{"formula": "B2 nickel monoaluminide(110)", "case": "18.4-Å-thick slab", "xc": "DFT-LDA", "work function [eV]": 4.86, "expt.": "work function = 4.81 eV (CsCl structure (B2), (110) face, photoemission low-energy cutoff)"}
{"formula": "orthorhombic nickel germanide(100)", "sg": "No. 62", "case": "7.9-Å-thick slab", "xc": "DFT-LDA", "work function [eV]": 4.62}